Calculated properties

1. AlMnSn (No. 131), on the lattice of MnGaAl: DFT-HSE06 net magnetic moment μ 0.9 μB/atom
2. Fe5Hf (No. 216), +3.6% uniaxial strain along [110], other dimensions held: DFT-PBEsol net magnetic moment μ 1.7 μB/atom
3. C5CrSi3Ti (No. 156), +1% biaxial strain in the (0001) plane: DFT-PBEsol net magnetic moment μ 0.2 μB/atom
4. MnNbTe4 (No. 10): N12 net magnetic moment μ 0.6 μB/atom
5. Ba10EuLa (No. 139): DFT-HSE06 net magnetic moment μ 0.5 μB/atom
6. GaMgNiRu (No. 216), on the lattice of RuNiZnGa: DFT-r2SCAN net magnetic moment μ 0.0 μB/atom
7. Ni2RhY (No. 12): HSE12 (remark: doubtful: it relaxed to a cell whose proportions differ from the given one's by over 8%) net magnetic moment μ 0.3 μB/atom
8. Al2Mn7 (No. 164): OFR2 (remark: doubtful) net magnetic moment μ 0.3 μB/atom
9. AlCdTi6Zn4 (No. 12): PBEsol+SOC (remark: doubtful) net magnetic moment μ 0.1 μB/atom
10. InNi2Pd (No. 123): rMS-RPBEl net magnetic moment μ 0.2 μB/atom
11. L12 Fe3Ge, -1.6% biaxial strain in the (001) plane: DFT-r2SCAN net magnetic moment μ 1.9 μB/atom; vs experiment: unstrained Fe3Ge (cubic L1_2 (ε1), Pm-3m): saturation moment per atom = 1.65 μB (0 K)
12. CrF6GeIn (No. 143): LDA+U+SOC net magnetic moment μ 0.3 μB/atom
13. Bi2CaMn2 (No. 11): DFT-HSE06 (remark: not the ground state; doubtful: it relaxed to a cell whose proportions differ from the given one's by over 8%) net magnetic moment μ 2.0 μB/atom
14. AgPtNiZn (I-4m2), on the lattice of MgPtNiZn: DFT (LDA) net magnetic moment μ 0.0 μB/atom
15. GaNiPdZr (No. 216), on the lattice of ZrPdNiSn: DFT (LDA) net magnetic moment μ 0.0 μB/atom
16. L12 Fe3Ga (No. 221), +2% biaxial strain in the (001) plane: DFT-HSE06 net magnetic moment μ 2.1 μB/atom
17. Fe5NiGa2 (I4/mmm), -3% biaxial strain in the (100) plane: DFT-PBEsol net magnetic moment μ 1.4 μB/atom
18. AlFeLa2O6 (No. 87), -1.5% biaxial strain in the (001) plane: r2SCAN+rVV10 (remark: not the ground state) net magnetic moment μ 0.5 μB/atom
19. Ba3Fe2O9Pb (No. 164): vdW-DF2 (remark: not the ground state) net magnetic moment μ 0.5 μB/atom
20. CrC (chromium monocarbide) (No. 225), -0.8% biaxial strain in the (110) plane: WC net magnetic moment μ 0.6 μB/atom
21. Fe2Mg2Y (No. 139): r2SCAN+rVV10 net magnetic moment μ 0.8 μB/atom
22. Co3Mn (No. 221): r2SCAN+rVV10 net magnetic moment μ 2.2 μB/atom; vs experiment: Co0.75Mn0.25 (alloy, Fm-3m): saturation moment per atom = 0.5 μB (magnetisation)
23. Rh2Co3Ni (C2/m): TM net magnetic moment μ 1.2 μB/atom
24. CoCuPt2 (No. 47): HISS net magnetic moment μ 0.7 μB/atom